Calculated properties

Q: What does r²SCAN give for Zn$_{3}$MgSi$_{2}$O$_{8}$ in Imm2, no. 44?
A: The length of lattice vector a is 5.628 Å, the length of lattice vector b is 5.753 Å and the unit-cell parameter c is 8.445 Å.

Q: What does r²SCAN+rVV10 give for Ca$_\text{Tl}$ (4-fold site) in ZrTl$_{4}$S$_{4}$ in C2/m, no. 12 (site fraction 1/12)?
A: The length of lattice vector a is 14.07 Å, the length of lattice vector b is 3.823 Å, the unit-cell parameter c is 10.38 Å, the average nearest-neighbor distance at the 4-coordinate dopant site is 2.761 Å and the relative variation of the volume per atom is -1.545 %.

Task: estimate the r²SCAN result for Bi$_\text{Ge}$ in Mg$_{2}$GeO$_{4}$ in Imma, no. 74 (x_Bi = 25%).
Answer: length of lattice vector a 6.060 Å, length of lattice vector b 5.984 Å, unit-cell parameter c 8.422 Å, average nearest-neighbor distance at the 6-coordinate dopant site 2.202 Å and relative variation of the volume per atom 5.686 %

Q: What does r²SCAN give for Cu$_\text{Au}$ in InAuHf in P$\bar{6}$m2, no. 187 (site fraction 1/12)?
A: The length of lattice vector a is 4.665 Å, the unit-cell parameter c is 3.158 Å, the average nearest-neighbor distance at the 3-coordinate dopant site is 2.590 Å and the relative variation of the volume per atom is -0.493 %.

Q: What does r²SCAN give for Hf$_{3}$SrN$_{4}$ in P6$_{3}$/mmc, no. 194?
A: The length of lattice vector a is 3.252 Å and the unit-cell parameter c is 22.33 Å.

Q: What does r²SCAN give for Al$_{3}$Y$_{5}$C$_{4}$ in P4/mbm, no. 127?
A: The length of lattice vector a is 10.91 Å and the unit-cell parameter c is 3.513 Å.
In the lab, it shows a = 10.844, c = 3.523 Å (single crystal, single-crystal diffraction).

Q: What does r²SCAN give for Al$_\text{In}$ in In$_{3}$Pt$_{2}$RhLa$_{3}$ in P31m, no. 157 (site fraction 1/9)?
A: The length of lattice vector a is 7.731 Å, the unit-cell parameter c is 4.105 Å, the average nearest-neighbor distance at the 12-coordinate dopant site is 3.152 Å and the relative variation of the volume per atom is -0.947 %.

Q: What does r²SCAN give for Zn$_\text{Cu}$ in CuAg$_{3}$F$_{8}$ in R$\bar{3}$m, no. 166 (site fraction 1/4)?
A: The length of lattice vector a is 7.451 Å, the unit-cell parameter c is 9.470 Å, the average nearest-neighbor distance at the 6-coordinate dopant site is 2.016 Å and the relative variation of the volume per atom is 0.054 %.

Task: estimate the r²SCAN result for Al$_{2}$Zn$_{9}$Sc$_{3}$ in C2/m, no. 12.
Answer: length of lattice vector a 12.77 Å, length of lattice vector b 9.159 Å and unit-cell parameter c 4.106 Å

Q: What does r²SCAN give for Ru$_\text{In}$ (11-fold site) in In$_{3}$Ni$_{2}$ in P$\bar{3}$m1, no. 164 (site fraction 1/18)?
A: The length of lattice vector a is 4.364 Å, the unit-cell parameter c is 5.262 Å, the average nearest-neighbor distance at the 11-coordinate dopant site is 2.788 Å and the relative variation of the volume per atom is -1.348 %.

Task: estimate the r²SCAN result for Sr$_\text{K}$ in HgKC$_{2}$N$_{2}$I in Cmcm, no. 63 (site fraction 1/6).
Answer: length of lattice vector a 4.288 Å, length of lattice vector b 15.87 Å, unit-cell parameter c 10.20 Å, average nearest-neighbor distance at the 4-coordinate dopant site 2.646 Å and relative variation of the volume per atom -0.584 %

Q: What does r²SCAN give for Ge$_\text{Al}$ in Ta$_{2}$AlScO$_{8}$ in P2/m, no. 10 (site fraction 1/4)?
A: The length of lattice vector a is 4.649 Å, the length of lattice vector b is 3.052 Å, the unit-cell parameter c is 9.387 Å, the average nearest-neighbor distance at the 6-coordinate dopant site is 1.926 Å and the relative variation of the volume per atom is 0.222 %.